First-principles data

formula, symmetry, case, functional, remark, result, experiment
Mg3Y3RhAgAu, P-6, -, PBEsol+DMFT, -, largest local d moment surviving at long times in the paramagnet 0.000 μB; maximum equal-time d-shell moment 1.138 μB; quasiparticle mass enhancement 1/Z 1.006, -
BaGe₂Mn₂, "I4/mmm, #139", "(001) biaxial strain, ε_∥ = +2%, ε_⊥ = 0", DFT (PBEsol), -, density of states N(E) averaged over approximately E_F ± 0.2 eV 0.661 states/eV per atom; spin polarisation in the vicinity of the Fermi level -39.92 %; max. atomic spin moment m_s 2.311 μB; magneto-crystalline anisotropy energy per atom (positive values indicate an easy axis) 0.350 meV per atom; K_u 2.668 MJ/m³; orbital moment m_orb of the most strongly magnetic element 0.029 μB, "unstrained BaGe2Mn2 (I4/mmm): ordered moment = 3.66 μB (for Mn, 2 K, neutron powder diffraction)"
Ni2Ge3Si, Aem2, -, MACE-MPA-0 (machine-learned potential), -, "shear modulus (VRH average) 48.32 GPa; Hill-averaged Young's modulus 127.4 GPa; polycrystalline Poisson's ratio ν (Hill average) 0.318; longitudinal sound velocity v_l (polycrystalline) 5.157 km/s; speed of sound (shear waves, polycrystal) 2.663 km/s; Debye temperature from elastic constants 361.9 K", -
CoGa₅Hf, "P4/mmm, #123", -, PBEsol+DMFT, -, largest local d moment surviving at long times in the paramagnet 0.084 μB; maximum equal-time d-shell moment 1.336 μB; quasiparticle mass enhancement 1/Z 1.094, -
Ir₄Mg₃Nb, "I4₁/amd, #141", -, HISS, -, computed electronic band gap 0.00 eV, -
AsAt₃, "R3̄, #148", -, vdW-DF2, -, average volume per atom 47.6 Å³/atom, -
CoMnSnTi, "F4̄3m, #216", -, WC, -, density of states N(E) averaged over approximately E_F ± 0.2 eV 0.308 states/eV per atom; Fermi velocity averaged over the Fermi surface 1.500 10⁵ m/s, -
AuPd₂Te₆, "P3̄1m, #162", "P3̄1m configuration, 33% heteroatomic pairs", r2SCAN+SOC, doubtful: it includes the strain energy of another functional's geometry, ΔE relative to the P3̄1m ordered structure (67% unlike pairs) 5.954 meV per atom, -
Al₃PtTaTi, "P6₃mc, #186", -, r2SCAN meta-GGA, -, average volume per atom 15.4 Å³/atom, -
Fe₄Ni₅, "I4/mmm, #139", -, DFT (PBEsol), -, wavenumber of the lowest-lying optical phonon at the Brillouin zone centre (negative if imaginary) 156.8 cm⁻¹, -
CdZn7O8, P3m1, -, DFT (PBEsol), -, heat of formation -1.42 eV atom⁻¹, -
Al₅AuMoTi, "Pmm2, #25", -, HSE06 hybrid DFT, -, average volume per atom 15.4 Å³/atom, -
HfZr2Pt4Ge4, Immm, -, HISS, -, density of states N(E) averaged over approximately E_F ± 0.4 eV 0.201 states/eV per atom, -
SrPdNi4, P-6m2, -, DFT (PBEsol), -, net magnetic moment μ 0.34 μ_B/atom, -
HfZr2S5Te, P1, +2% biaxial strain in the (001) plane, optPBE-vdW, -, computed min. direct gap 1.228 eV, -
Ga₃Mg₃PdSn₂, "P6̄2m, #189", -, DFT (PBEsol), -, density of states N(E) averaged over approximately E_F ± 0.2 eV 0.342 states/eV per atom, -